orthorhombic barium cadmium arsenide (Ba2CdAs2) in Ibam, #72 was studied in DFT-HSE06, where its computed band-gap energy equals 1.32 eV.
Within PBEsol+DMFT, a (010) film of Mn5Fe (about 11 Å thick) is found to have a computed band-gap energy of 0.00 eV.
Within DFT-HSE06, a rhombohedral Ir-Pt-Ni compound IrPt3Ni3(0001) slab in R-3, #148 (thickness t = 8.6 Å) is found to have a computed band-gap energy of 0.00 eV.
Within DFT-PBEsol, a (110) surface slab of Ta-Mn compound TaMn (thickness of about 13 Å, with substitution of the outermost Mn by Ru) is found to have a computed band-gap energy of 0.00 eV.
Within DFT-HSE06, the (100) surface of Rh4Ni5 in I4/mmm (3.9 Å film) is found to have a computed band-gap energy of 0.00 eV.
A (0 1 0)-oriented surface of orthorhombic strontium tungsten oxide (SrWO4) in Cmc21, #36 (thickness t = 14.5 Å) was studied in HISS, where its computed band-gap energy equals 4.47 eV.
Within DFT-HSE06, the (110) surface of WN in Pm-3m (9.6 Å film) is found to have a computed band-gap energy of 0.00 eV.
monoclinic zirconium chromium nitride (Zr3Cr2N5) in C2/m, #12 was studied in HSE12s, where its computed band-gap energy equals 0.00 eV.
monoclinic tantalum molybdenum selenide (TaMo3Se8) in Pm, #6 was studied in DFT-HSE06, where its computed band-gap energy equals 0.00 eV.
monoclinic Al3Ga3S6TeSe2 in Cm, #8 was studied in DFT-HSE06, where its computed band-gap energy equals 1.60 eV.
SrZnO2 in R-3m was studied in DFT-HSE06, where its computed band-gap energy equals 3.80 eV. When SrZnO2 (Pnma) is measured, the band gap is 3.95 eV (nanostructure, optical absorption edge).
Within vdW-DF-cx, the (110) surface of PtAuAg2 in Pmm2 (9.2 Å film) is found to have a computed band-gap energy of 0.00 eV.
orthorhombic Ba-Sn-Bi compound Ba2SnBi2 in Cmc21, #36 was studied in HISS, where its computed band-gap energy equals 0.38 eV.
Within DFT-HSE06, Ni4Au2CuAg2 in C2/m is found to have a computed band-gap energy of 0.00 eV.
Within HSE06+D3(BJ), monoclinic UB2O6 in C2/c, #15 is found to have a computed band-gap energy of 4.78 eV.
A two-dimensional (2D) nanosheet of monoclinic WMoS3Te in Pm, #6 (2-layer) was studied in HSE06+D3, where its computed band-gap energy equals 1.80 eV.
Within B1WC, CsLi5Bi2 in P3m1 is found to have a computed band-gap energy of 0.53 eV.
The (100) surface of BaAg2SiSe2Te2 in C2 (14.7 Å film) was studied in vdW-DF-cx (remark: doubtful: the cells may differ in a second way, such as a distortion that only some of them made, so their differences needn't come from the stated change), where its computed band-gap energy equals 1.30 eV.
Within DFT-HSE06, rhombohedral CdAl4As4Se in R3m, #160 is found to have a computed band-gap energy of 2.24 eV.
a hexagonal Pt-Pd compound PtPd3(11-20) slab in P-6m2, #187 (thickness t = 6.8 Å) was studied in DFT-HSE06, where its computed band-gap energy equals 0.00 eV.
Within DFT-HSE06, a monoclinic Ca-In-Bi compound Ca2In2Bi3(1 0 0) slab in C2/m, #12 (thickness t = 8.1 Å) is found to have a computed band-gap energy of 0.00 eV.
an orthorhombic K2MgH3F(1 0 0) slab in Immm, #71 (thickness t = 9.9 Å) was studied in DFT-PBEsol, where its computed band-gap energy equals 3.19 eV.
tetragonal WO3 in P4/nmm, #129 was studied in GW (G0W0@PBEsol), where its computed band-gap energy equals 1.24 eV. Measurements on WO3 (P21/c) find a band gap of 2.7 eV.
U4Ir4GaSn in P4/m was studied in DFT (LDA), where its computed band-gap energy equals 0.00 eV.
The (100) surface of Ta4Rh5 in I4/mmm (8.4 Å film) was studied in DFT-HSE06, where its computed band-gap energy equals 0.00 eV.
a tetragonal Y-Sc compound Y4Sc3(1 0 1) slab in I4/mmm, #139 (thickness t = 3.4 Å) was studied in DFT-HSE06, where its computed band-gap energy equals 0.00 eV.
a trigonal Mg-Ir-Ag compound Mg6Ir2Ag(0001) slab in P-3m1, #164 (thickness t = 8.5 Å) was studied in optB86b-vdW, where its computed band-gap energy equals 0.00 eV.
rhombohedral vanadium indium oxide (VInO3) in R3c, #161 was studied in DFT-HSE06, where its computed band-gap energy equals 2.08 eV.
Within vdW-DF3-opt2, the (10-10) surface of Ti2C in P-3m1 (10.5 Å film) is found to have a computed band-gap energy of 0.00 eV.
an orthorhombic Mg-Ni-In compound MgNiIn(0 1 0) slab in Pnma, #62 (thickness t = 6.4 Å) was studied in DFT-r2SCAN, where its computed band-gap energy equals 0.00 eV.
A two-dimensional (2D) nanosheet of orthorhombic niobium molybdenum sulfide (NbMoS4) in Pmmn, #59 (2-layer) was studied in HSE06+D3(BJ), where its computed band-gap energy equals 0.00 eV.
Within DFT-r2SCAN, a sheet of Hf3VS4Se4 in Pm (1 layer) is found to have a computed band-gap energy of 0.00 eV.